First-principles data

r2SCAN+rVV10 run on monoclinic Li2Mg4InGa3Al2Te10 [P2] finished: calculated band gap = 0.4 eV
HSEsol run on monoclinic Sc2Si4O11 [C2/c] finished: calculated band gap = 6.9 eV
r2SCANh run on Ca6GeO8 [Fm-3m] finished: calculated band gap = 4.1 eV
HSE06 run on rock-salt BaO [Fm-3m] finished: calculated band gap = 3.3 eV [experiment: band gap 3.8 eV (cubic, 300 K)]
r2SCAN run on orthorhombic Sc3Pt2AuSiSb2 [Imm2] finished: calculated band gap = 0.6 eV
r2SCAN run on tetragonal BeAl2SnP4 [I-4] finished: calculated band gap = 1.5 eV
r2SCAN+U run on orthorhombic ScWO4 [Cmmm] finished: calculated band gap = 1.8 eV
HSE06 run on tetragonal BaMn2As2 [I4/mmm] finished: calculated band gap = 1.0 eV [experiment: band gap 0.86 eV (single crystal, infrared transmission)]
HSE06 run on rhombohedral YGe2Si6O [R-3m] finished: calculated band gap = 0.9 eV
HSE06 run on orthorhombic NaAuO2 [Cmcm] finished: calculated band gap = 2.8 eV
HSE06 run on monoclinic ZnAlSiN3 [P2_1] finished: calculated band gap = 5.1 eV
r2SCAN run on RuBeSi [I4mm] finished: calculated band gap = 0.0 eV
HSE06 run on hexagonal HoTa3O6 [P6_322] (remark: 4f levels left out) finished: calculated band gap = 2.3 eV
r2SCAN run on Rb2Sn2O3 [P42/nnm] finished: calculated band gap = 1.8 eV
HSE06 run on monoclinic BiCuO2 [P2_1/m] finished: calculated band gap = 1.8 eV
G0W0 with spin-orbit coupling run on M'-YTaO4 [P2/c] finished: calculated band gap = 6.3 eV [experiment: optical gap 5.1 eV (at an unstated temperature, from absorption and luminescence, on a powder)]
r2SCAN+rVV10 run on Na2PdV2O7 [C2/c] finished: calculated band gap = 1.3 eV
r2SCAN run on triclinic Mg5ZnSn6Sb12 [P1] finished: calculated band gap = 0.6 eV
HSE06 run on tetragonal Cu2BeGeSe4 [I-42m] finished: calculated band gap = 0.7 eV
HSE06 run on rhombohedral HfW6O12 [R-3] finished: calculated band gap = 0.6 eV
HSE06 run on orthorhombic Pb2Bi2Ti4O13 [Imm2] finished: calculated band gap = 1.9 eV
HSE06 run on MgMoO4 [P-1] finished: calculated band gap = 4.2 eV [experiment: MgMoO4 (C2/m): optical gap 4.97 eV (the energy at which the edge's Urbach tails converge, from 100 to 500 K, by optical absorption, on a single crystal)]
r2SCAN run on AgIr3O8 [C2/m] finished: calculated band gap = 0.0 eV
HSE06 run on Ge2SbTe2 [R3m] finished: calculated band gap = 0.3 eV
HSE06 run on rhombohedral Rb2Er(SeO3)F3 [R3m] (remark: 4f levels left out) finished: calculated band gap = 6.5 eV
HSE06 run on orthorhombic LiAlSiS4 [C222_1] finished: calculated band gap = 3.6 eV
HSE06 run on cubic Li3Bi finished: calculated band gap = 0.8 eV [experiment: band gap 0.7 eV (thermal gap)]
HSE06 with spin-orbit coupling run on tetragonal CuCd2AlTe4 [I-42m] finished: calculated band gap = 1.6 eV
HSE06 run on rhombohedral GeSe [R3m] finished: calculated band gap = 0.7 eV [experiment: GeSe (orthorhombic, Pnma): band gap 1.16 eV]
HSE06 run on SrCuBS4 [I4/mcm] finished: calculated band gap = 1.0 eV
HSE06 run on KBaPb2Hf2TiTaS12 [P1] finished: calculated band gap = 1.3 eV
GW (G0W0 from r2SCAN) run on rhombohedral LiSr6Al6SbO18 [R-3], start: r²SCAN finished: calculated band gap = 6.6 eV